Simulation summary

PBE run on orthorhombic VTiP₂ (Imm2, No. 44), +2.4% (010) biaxial strain finished: magnetic moment per atom = 0.1 Bohr magnetons per atom
r2SCAN run on rhombohedral PdCo (R-3m, No. 166) finished: magnetic moment per atom = 1.1 Bohr magnetons per atom; vs measured: PdCo (alloy, Fm-3m): saturation moment per atom = 1.165 μB (magnetic induction)
SCAN run on trigonal IrCo (P-3m1, No. 164) finished: magnetic moment per atom = 1.0 Bohr magnetons per atom
PBEsol run on cubic LiPd₂Mn (Fm-3m, No. 225), in the unit cell of MnPd₂Sb finished: magnetic moment per atom = 1.2 Bohr magnetons per atom
PBE run on tetragonal SnRu₂Sr₃O₉ (P4/mmm, No. 123), +1% (110) biaxial strain finished: magnetic moment per atom = 0.3 Bohr magnetons per atom
PBE run on Ni5Pd (P-3m1) finished: magnetic moment per atom = 0.6 Bohr magnetons per atom
PBEsol run on CsCl-type MnNi, +2% (001) biaxial strain finished: magnetic moment per atom = 2.2 Bohr magnetons per atom
PBE run on orthorhombic FeNa₂O₄ (Cmcm, No. 63) finished: magnetic moment per atom = 0.3 Bohr magnetons per atom
optB88-vdW run on trigonal AgCo (P3m1, No. 156), -1.5% (0001) biaxial strain finished: magnetic moment per atom = 0.8 Bohr magnetons per atom
PBEsol run on Ru3Co (P-6m2), +1% biaxial strain in the (0001) plane (remark: doubtful) finished: magnetic moment per atom = 0.0 Bohr magnetons per atom
LDA run on tetragonal FeCuBaYO₅ (P4mm, No. 99), uniaxially strained by -1.5% along [001] finished: magnetic moment per atom = 0.4 Bohr magnetons per atom
PBEsol run on orthorhombic PdPt₃Co₄ (Pmmm, No. 47) finished: magnetic moment per atom = 1.1 Bohr magnetons per atom